Calculated properties

| compound | space group | experiment | functional | remark | result |
|---|---|---|---|---|---|
| Hf2ZrPtS8 | P-1 | - | r2SCAN+D3(BJ) | - | GH 24.54 GPa; aggregate Young's modulus Y (VRH) 60.34 GPa; νH 0.229 |
| PbCdSeTe | R3m | - | PET-MAD-S 1.6 (machine-learned potential) | - | GH 17.85 GPa; aggregate Young's modulus Y (VRH) 47.56 GPa; elastic stiffness coefficient c11 72.55 GPa; elastic stiffness coefficient c12 38.37 GPa; elastic stiffness coefficient c13 33.87 GPa; elastic stiffness coefficient c33 69.14 GPa |
| Ti5RuAl10 | P4mm | - | MACE-MPA-0 (machine-learned potential) | - | GH 71.46 GPa; aggregate Young's modulus Y (VRH) 181.4 GPa; elastic stiffness coefficient c11 185.0 GPa; elastic stiffness coefficient c12 106.0 GPa; elastic stiffness coefficient c13 98.39 GPa; elastic stiffness coefficient c33 202.3 GPa |
| Cu2AlInW4O16 | C2 | - | PET-MAD-S 1.6 (machine-learned potential) | - | GH 51.68 GPa; aggregate Young's modulus Y (VRH) 136.8 GPa; highest Γ-point phonon frequency of the simulation cell 856.2 1/cm; formation energy referenced to the C2/c phases of CuInW2O8 and CuAlW2O8 11.95 meV atom⁻¹; νH 0.324; longitudinal wave speed cL in a polycrystal 5.021 km/s |
| PdNiGe2 | Pmn21 | - | PET-OMat-S (machine-learned potential) | - | GH 43.25 GPa; aggregate Young's modulus Y (VRH) 116.0 GPa |
| Mg3SiGe2N3P3 | P31m | - | MACE-MPA-0 (machine-learned potential) | - | GH 41.13 GPa; aggregate Young's modulus Y (VRH) 108.6 GPa; highest Γ-point phonon frequency of the simulation cell 845.4 1/cm; νH 0.321; longitudinal wave speed cL in a polycrystal 6.926 km/s; polycrystalline shear wave velocity 3.558 km/s |
| InGaSc2O6 | R3 | - | MACE-MPA-0 (machine-learned potential) | - | GH 70.91 GPa; aggregate Young's modulus Y (VRH) 185.6 GPa; elastic stiffness coefficient c11 281.5 GPa; elastic stiffness coefficient c12 132.1 GPa; elastic stiffness coefficient c13 101.1 GPa; elastic stiffness coefficient c33 237.8 GPa |
| NiCuAl | P3m1 | - | MACE-MPA-0 (machine-learned potential) | - | GH 48.40 GPa; aggregate Young's modulus Y (VRH) 129.3 GPa; elastic stiffness coefficient c11 197.8 GPa; elastic stiffness coefficient c12 89.94 GPa; elastic stiffness coefficient c13 86.65 GPa; elastic stiffness coefficient c33 264.6 GPa |
| ScTiC2 | R-3m | - | PET-OMat-S (machine-learned potential) | - | GH 111.6 GPa; aggregate Young's modulus Y (VRH) 280.6 GPa; elastic stiffness coefficient c11 331.4 GPa; elastic stiffness coefficient c12 120.5 GPa; elastic stiffness coefficient c13 122.2 GPa; elastic stiffness coefficient c33 341.1 GPa |
| PbSnI4 | R-3m | - | PBE+D3(BJ) | - | GH 6.71 GPa; aggregate Young's modulus Y (VRH) 17.31 GPa; elastic stiffness coefficient c11 25.55 GPa; elastic stiffness coefficient c12 9.73 GPa |
| In2GaSb3 | Imm2 | - | DFT (PBEsol) | - | GH 23.18 GPa; aggregate Young's modulus Y (VRH) 59.41 GPa; νH 0.282; HV (empirical estimate) 3.500 GPa; longitudinal wave speed cL in a polycrystal 3.672 km/s; polycrystalline shear wave velocity 2.025 km/s |
| Sc4AlGaN6 | C2/m | - | PET-OMat-S (machine-learned potential) | - | GH 128.7 GPa; aggregate Young's modulus Y (VRH) 318.1 GPa; highest Γ-point phonon frequency of the simulation cell 645.2 1/cm; formation energy referenced to the Immm phases of Sc2AlN3 and Sc2GaN3 -1.338 meV atom⁻¹; νH 0.236; longitudinal wave speed cL in a polycrystal 8.987 km/s |
| In3Al3P3SbAs2 | Pm | - | PET-OMat-S (machine-learned potential) | - | GH 30.77 GPa; aggregate Young's modulus Y (VRH) 78.40 GPa; highest Γ-point phonon frequency of the simulation cell 398.9 1/cm; formation energy referenced to the Pmm2 phases of InAlPAs and InAlPSb 5.404 meV atom⁻¹; νH 0.274; HV (empirical estimate) 4.646 GPa |
| Al4Ta3NbO16 | Immm | - | MACE-MPA-0 (machine-learned potential) | - | GH 108.7 GPa; aggregate Young's modulus Y (VRH) 276.3 GPa; highest Γ-point phonon frequency of the simulation cell 796.8 1/cm; formation energy referenced to the Cmmm phases of AlNbO4 and AlTaO4 -0.229 meV atom⁻¹; νH 0.270; longitudinal wave speed cL in a polycrystal 7.290 km/s |
| GeC3Si12 | Pm | - | PET-OMAD-S (machine-learned potential) | - | GH 52.53 GPa; aggregate Young's modulus Y (VRH) 134.8 GPa; highest Γ-point phonon frequency of the simulation cell 743.1 1/cm; formation energy referenced to the R3m phases of GeSi3 and CSi3 57.79 meV atom⁻¹ |
| MgSnBi2 | R3m | - | SevenNet-l3i5 (machine-learned potential) | - | GH 3.22 GPa; aggregate Young's modulus Y (VRH) 9.23 GPa; elastic stiffness coefficient c11 27.32 GPa; elastic stiffness coefficient c12 22.03 GPa; elastic stiffness coefficient c13 21.58 GPa; elastic stiffness coefficient c33 28.58 GPa |
| ZrTi2NbB8 | Cmmm | - | PET-OMat-S (machine-learned potential) | - | GH 227.2 GPa; aggregate Young's modulus Y (VRH) 521.0 GPa; highest Γ-point phonon frequency of the simulation cell 881.3 1/cm; formation energy referenced to the P6/mmm phases of ZrNb3B8 and ZrTi3B8 -12.07 meV atom⁻¹; νH 0.147; longitudinal wave speed cL in a polycrystal 9.984 km/s |
| Al5InAs5P | Cm | - | GFN1-xTB (tight binding) | - | GH 24.98 GPa; aggregate Young's modulus Y (VRH) 66.44 GPa; highest Γ-point phonon frequency of the simulation cell 402.6 1/cm; formation energy referenced to the Cm phases of In6As5P and Al6As5P -140.7 meV atom⁻¹; νH 0.330; HV (empirical estimate) 3.772 GPa |
| Co2AlFe | P4/mmm | CoFe0.5Al0.5 (Pm-3m): ordered moment = 2.68 μB (film, 10 nm, for Fe, 300 K, XMCD sum rules) | DFT (PBE) | - | GH 100.0 GPa; aggregate Young's modulus Y (VRH) 254.4 GPa; largest on-site spin moment 2.749 Bohr magnetons; formation energy referenced to the Pm-3m phases of CoFe and CoAl 4.334 meV atom⁻¹ |
| TiMoN | I-4m2 | - | PET-OMAD-S (machine-learned potential) | - | GH 105.7 GPa; aggregate Young's modulus Y (VRH) 273.6 GPa; elastic stiffness coefficient c11 428.7 GPa; elastic stiffness coefficient c12 128.5 GPa; elastic stiffness coefficient c13 165.5 GPa; elastic stiffness coefficient c33 256.9 GPa |
| B2GaAl2P5 | R3m | - | PET-MAD-S 1.6 (machine-learned potential) | - | GH 67.37 GPa; aggregate Young's modulus Y (VRH) 165.0 GPa; elastic stiffness coefficient c11 183.6 GPa; elastic stiffness coefficient c12 48.66 GPa; elastic stiffness coefficient c13 47.74 GPa; elastic stiffness coefficient c33 252.0 GPa |
| CuAu-I-type GaSb0.5As0.5 | - | - | PET-OMat-S (machine-learned potential) | - | GH 33.33 GPa; aggregate Young's modulus Y (VRH) 82.21 GPa; formation energy referenced to the F-43m phases of GaAs and GaSb 26.77 meV atom⁻¹; νH 0.233; longitudinal wave speed cL in a polycrystal 4.295 km/s; polycrystalline shear wave velocity 2.534 km/s |
| Sr2NF | R-3m | - | SevenNet-l3i5+D3(BJ) (machine-learned potential) | - | GH 33.45 GPa; aggregate Young's modulus Y (VRH) 82.85 GPa; elastic stiffness coefficient c11 104.5 GPa; elastic stiffness coefficient c12 31.75 GPa; elastic stiffness coefficient c13 29.60 GPa; elastic stiffness coefficient c33 86.29 GPa |
| ordered Sn0.25Si0.25Ge0.5 | Cm | - | PET-OMAD-S (machine-learned potential) | - | GH 31.37 GPa; aggregate Young's modulus Y (VRH) 80.36 GPa; νH 0.281; HV (empirical estimate) 4.737 GPa; longitudinal wave speed cL in a polycrystal 4.566 km/s; polycrystalline shear wave velocity 2.521 km/s |
| PtNiGeSi | Pmn21 | - | PET-OMat-S (machine-learned potential) | - | GH 52.84 GPa; aggregate Young's modulus Y (VRH) 141.8 GPa |
| Sc3RuIr2P3 | Amm2 | - | PET-OMat-S (machine-learned potential) | - | GH 81.54 GPa; aggregate Young's modulus Y (VRH) 211.2 GPa; νH 0.295 |
| Cd4STeSe2 | Pm | - | DFT (LDA) | - | GH 16.31 GPa; aggregate Young's modulus Y (VRH) 44.65 GPa; highest Γ-point phonon frequency of the simulation cell 272.4 1/cm; formation energy referenced to the Pmm2 phases of Cd4SSe3 and Cd4STe3 7.021 meV atom⁻¹; νH 0.369; longitudinal wave speed cL in a polycrystal 3.698 km/s |
| HgZnSnSe2S2 | C2 | - | PET-OMAD-S (machine-learned potential) | - | GH 17.45 GPa; aggregate Young's modulus Y (VRH) 43.97 GPa; highest Γ-point phonon frequency of the simulation cell 327.7 1/cm; formation energy referenced to the I-4 phases of HgZnSnS4 and HgZnSnSe4 1.233 meV atom⁻¹; νH 0.260; longitudinal wave speed cL in a polycrystal 3.071 km/s |
| PtPdNi2 | Pmmm | - | EAM (force field) | - | GH 56.03 GPa; aggregate Young's modulus Y (VRH) 153.5 GPa |
| aluminium antimonide | F-43m | shear modulus = 33 GPa (polycrystal, 298 K), Young's modulus = 79.4 GPa (zincblende, isotropic polycrystal average), C11 = 89.39 GPa (sphalerite, 300 K, ultrasonic wave propagation), C12 = 43.4 GPa, C44 = 41.6 GPa (300 K), Poisson's ratio = 0.33 (zincblende) | PBE+D4 | - | GH 29.27 GPa; aggregate Young's modulus Y (VRH) 74.57 GPa; elastic stiffness coefficient c11 81.59 GPa; elastic stiffness coefficient c12 41.64 GPa; elastic stiffness coefficient c44 37.82 GPa; νH 0.274 |
| TiRuRhAl | P4mm | - | DFT (r2SCAN) | doubtful: differences from other cells or methods may come from unequal k-meshes, smearings or other settings | GH 112.6 GPa; aggregate Young's modulus Y (VRH) 288.6 GPa; elastic stiffness coefficient c11 360.3 GPa; elastic stiffness coefficient c12 172.9 GPa; elastic stiffness coefficient c13 125.9 GPa; elastic stiffness coefficient c33 411.9 GPa |
| Ag2NiSn | Pmn21 | - | PET-OMat-S (machine-learned potential) | - | GH 18.97 GPa; aggregate Young's modulus Y (VRH) 53.44 GPa; νH 0.409; longitudinal wave speed cL in a polycrystal 3.579 km/s; polycrystalline shear wave velocity 1.406 km/s; elastic-constant Debye temperature TD 184.5 K |